Cu3Tl2Ga10 in I4/mmm
functional: GGA-PBEsol
E_form: -0.05 eV per atom

AuLi2 in I4/mcm
functional: r²SCAN
E_form: -0.43 eV per atom

Pd5MgAs in P4/mmm
functional: r²SCAN
E_form: -0.53 eV per atom

Sr2LaP2 in P-3m1
functional: optB86b-vdW
E_form: -1.17 eV per atom

AlY3 in Pm-3m
functional: r2SCAN+rVV10
E_form: -0.20 eV per atom

Li4SeBr2 in R3m
functional: r2SCAN+D4
E_form: -1.55 eV per atom

Sr3Ra in Pm-3m
functional: GGA-PBEsol
E_form: 0.02 eV per atom

Bi2ThTe in Cmcm
functional: vdW-DF-cx
E_form: -0.68 eV per atom

GeAsSe in P-3m1
functional: r2SCAN+rVV10
E_form: -0.15 eV per atom

HgI4 in P-4m2
functional: r2SCAN+rVV10
E_form: -0.11 eV per atom

GaPd2Dy in Fm-3m
functional: r²SCAN
E_form: -0.83 eV per atom

Zr2SiSb3 in P2_1/m
functional: GGA-PBEsol
E_form: -0.63 eV per atom

RhMg in P-6m2
functional: r²SCAN
E_form: -0.32 eV per atom

PaN2 in Fm-3m
functional: GGA-PBEsol
E_form: -1.36 eV per atom

Ti2B2N in P6_3/mmc
functional: r²SCAN
E_form: -1.36 eV per atom

GaNaSe2 in I4/mcm
functional: HSE06+D3
E_form: -1.01 eV per atom

Tl3Ba in Cmcm
functional: r²SCAN
E_form: -0.39 eV per atom

MnFe3Rh4 in R-3m
functional: r²SCAN
E_form: -0.31 eV per atom

K7Sr2P in P-3m1
functional: r²SCAN
E_form: -0.30 eV per atom

Zr2Cu in I4/mmm
functional: GGA-PBE
E_form: -0.15 eV per atom
experiment: formation enthalpy -33 kJ/mol, or -0.114 eV per atom (by calorimetry)

Co4SrLiSi4 in P4/mmm
functional: r²SCAN
E_form: -0.36 eV per atom

InPtTiLi in F-43m
functional: r²SCAN
E_form: -0.75 eV per atom

BaNaCsH4 in I4mm
functional: r²SCAN
E_form: -0.42 eV per atom

CsLuS2 in P63/mmc
functional: HSE
E_form: -1.98 eV per atom

SrZnBi2 in I4/mmm
functional: r²SCAN
E_form: -0.53 eV per atom

AuBaSb in P-6m2
functional: GGA-PBEsol
E_form: -0.92 eV per atom

Pa2SbP in R-3m
functional: r²SCAN
E_form: -1.02 eV per atom

NiTaB2 in Pnma
functional: r²SCAN
E_form: -0.67 eV per atom

BaGa2H2 in P-3m1
functional: r2SCAN+rVV10
E_form: -0.57 eV per atom

ZnK2SiSe4 in I-4
functional: r2SCAN+rVV10
E_form: -1.03 eV per atom

TlRb2AsI6 in R-3
functional: r2SCAN+rVV10
E_form: -0.89 eV per atom

CaLiGe2 in Pnma
functional: GGA-PBEsol
E_form: -0.55 eV per atom